* CaMg₂S₃ in #12: HSE12 volume per atom 19 Å³/atom
* Mn8Ge in I4/mmm: SevenNet-0 (machine-learned potential) volume per atom 11 Å³/atom
* TaRu in #123: LAK volume per atom 16 Å³/atom [measured: volume = 15.96 Å³/atom (diffraction)]
* Mg₃Al₂SiO₈ in #8: DFT (PBEsol) volume per atom 10 Å³/atom